At the SevenNet-l3i5 (machine-learned potential) level, In₅PAs₄ [Cm, No. 8] shows a bulk modulus B of 50 GPa.
According to SevenNet-0 (machine-learned potential), lithium manganese dioxide (LiMnO₂) [Fddd, No. 70] (-2.25% equibiaxial strain in (001), other strain components zero) has a strain-induced change in total energy of 9.681 meV atom⁻¹ and a direction-averaged in-plane stress σip (positive for tension) of -7.636 GPa.
At the PBE level, Mg₅Zn₃S₈ (magnesium zinc sulfide) [R3m, No. 160] (at 5 gigapascals) shows a (V − V0)/V0 of -5.575 %.
At the r²SCAN+rVV10 level, β-nickel diarsenide (+1.6% biaxial strain parallel to (001)) shows a calculated energy band gap of 0.0 eV. As measured, unstrained NiAs2 (β, rammelsbergite, marcasite type, Pnnm) has a band gap of 0.05 eV (ceramic, thermal gap, approximate, from data at 400-500 K, resistivity vs temperature).
At the PBE level, a two-dimensional structure of Mo₃S₄Se₂ (strained -0.5% along both in-plane axes) (remark: doubtful) shows an IP of 5.9 eV.
At the r²SCAN+rVV10 level, the Co-Pt-Cu compound CoPtCu₆ [P-6m2, No. 187] shows a calculated energy band gap of 0.0 eV.
At the LDA level, Sn₂Ge₂SSe₃ [Pm, No. 6] (at 3 gigapascals) shows a V/N of 22 A^3/atom.
At the PBEsol level, Pb₂SnTiO₆ (lead tin titanium oxide) [P2₁/c, No. 14] (+1.5% biaxial strain parallel to (001)) shows a V/N of 13 A^3/atom.
According to PBE, Ga₃O₄ (gallium oxide) [Fd-3m, No. 227] has a heat of formation of -1.6 eV atom⁻¹.
According to PBE, L10 NiCu [P4/mmm] has a V/N of 11 A^3/atom.
At the GLLB-SC level, ZnCdSSe [Pm, No. 6] ([010] axis strained uniaxially by +2%) shows a me* of 0.14 m₀.
According to PBEsol, MgCu₂ZnO₄ (magnesium copper zinc oxide) [P3m1, No. 156] has a V/N of 12 A^3/atom.
According to PBEsol, the Ir-Sn compound IrSn₂ [Fm-3m, No. 225] has an a-axis length of 6.349 angstrom, a D_calc of 11.15 g/cc and an average nearest-neighbor distance of 2.749 angstrom. When IrSn2 (Fm-3m) is measured, a = 6.338 Å (fluorite type).
At the RPBE level, Cd₄Sb₂O [I4/mmm, No. 139] shows a V/N of 24 A^3/atom.
According to EAM (force field), Co2AgCu2 [C2/m] (+1% uniaxial strain along [001]) has a strain-induced change in total energy of 0.163 meV atom⁻¹ and a uniaxial stress σ (positive in tension) of 0.397 GPa.
At the r²SCAN+D3(BJ)-ATM level, Hf₂SnSiO₈ [I-4m2, No. 119] (+4.5% equibiaxial strain in (100), other strain components zero) shows a strain-induced change in total energy of 65.44 meV atom⁻¹ and a direction-averaged in-plane stress σip (positive for tension) of 17.39 GPa.
According to PBE+D3, Al2SeS [P-6m2] has a me* of 0.50 m₀.
According to PET-OMat-S (machine-learned potential), RuPdNi2Ge4 [Pm] (-0.75% biaxial strain in the (001) plane) has a strain-induced change in total energy of 1.009 meV atom⁻¹ and a direction-averaged in-plane stress σip (positive for tension) of -1.477 GPa.
At the PET-MAD-S 1.6 (machine-learned potential) level, ScPb₂TaS₆ (scandium lead tantalum sulfide) [Fm-3m, No. 225] shows a heat of formation of -1.0 eV atom⁻¹.
According to LDA, TaNbCN [Pm, No. 6] has a density of states within about 0.2 eV of the Fermi energy of 0.591 states/eV per atom.
At the GLLB-SC level, beta-bismuth(I) iodide [C2/m, No. 12] shows a calculated energy band gap of 1.3 eV. Measurements on it find a band gap of 0.14 eV (ARPES on cleaved).
According to PBE0@PBE, cubic zinc monosulfide has a calculated energy band gap of 4.2 eV. When ZnS (F-43m) is measured, the band gap is 3.7 eV (zincblende, 300 K).
According to PBEsol, the Fe-Co-Ni compound Fe₂CoNi [P4/mmm, No. 123] (-0.5% biaxial strain parallel to (100)) has a V/N of 11 A^3/atom.
At the CHGNet 0.3.0 (machine-learned potential) level, Mo [Fm-3m] shows a V/N of 16 A^3/atom. Experimentally, Mo (Im-3m) has a volume of 15.59 Å³/atom (diffraction).
At the PBEsol level, Sn2GeSiO8 [Cmmm] shows an a-axis length of 6.362 angstrom, a length of lattice vector b of 6.491 angstrom, a lattice parameter c of 6.021 angstrom, a D_calc of 6.226 g/cc, an average nearest-neighbor distance of 1.865 angstrom and a shortest bond length from Si to its first coordination sphere of 1.787 angstrom.
At the r2SCAN level, Pb₇S₆Se [C2/m, No. 12] shows a V/N of 27 A^3/atom.
According to PBEsol, Ge₁₅Si [Pm, No. 6] ([010] axis strained uniaxially by -3%) has a strain-induced change in total energy of 7.806 meV atom⁻¹ and a uniaxial stress σ (positive in tension) of -3.815 GPa.
At the MACE-MPA-0+D3(BJ) (machine-learned potential) level, BaPbZr₂O₆ (barium lead zirconium oxide) [Cm, No. 8] (remark: doubtful) shows a V/N of 15 A^3/atom.
According to mBJ, InVO4 [I41/a] (+1.5% uniaxial strain along [110], other dimensions held) has a calculated energy band gap of 2.8 eV.
At the r2SCAN level, CaAl2SnO6 [R32] (at 15 GPa) shows a V/N of 9 A^3/atom.
At the PBEsol level, WTi₂SiO₈ [Pm, No. 6] shows a V/N of 10 A^3/atom.
According to r2SCAN, cubic caesium silver antimony bromide has a V/N of 35 A^3/atom.